Calculated properties

When PtSbY (F-43m) (-2% biaxial strain in the (001) plane) is calculated with PET-OMat-S (machine-learned potential), the volume per atom is 23.6 A^3/atom. As measured, unstrained PtSbY (F-43m) has a volume of 23.05 Å³/atom (diffraction).

When Ca3SSe2 (P3m1) is calculated with RPBE (remark: doubtful: it includes the strain energy of another functional's geometry), the energy per atom referenced to the P-6m2-ordered phase with 38% unlike pairs is -4.907 meV/atom.

We ran SCAN on ordered SrTi0.5Hf0.5O3 (P4/mmm) (remark: doubtful) and found that its reciprocal of the direction-averaged inverse hole effective mass is 1.341 m_0.

We ran DFT (r2SCAN) on Hg3S2Se (P3m1) (remark: doubtful) and found that its C44 is 11.98 GPa, its ν_VRH is 0.385, its longitudinal wave speed cL in a polycrystal is 3.111 km/s, its transverse wave speed cT in a polycrystalline solid is 1.346 km/s and its Debye temperature derived from elastic moduli is 150.6 K.

We ran optB88-vdW on bcc Nb and found that its volume per atom is 18.2 A^3/atom. Measurements on it find a volume of 18.56 Å³/atom (diffraction).

We ran DFT (LDA) on AsBrZn2 (R3m) and found that its lowest optical-branch frequency at the BZ center (negative for an imaginary mode) is 39.85 cm⁻¹.

We ran DFT-PBE on ordered Ge0.5Si0.5O2 (P2_1) (+1.5% biaxial strain in the (001) plane) and found that its volume per atom is 15.9 A^3/atom.

We ran PET-OMat-S (machine-learned potential) on K2LiBiCl6 (P4/mmm) and found that its E_f is -1.65 eV/atom.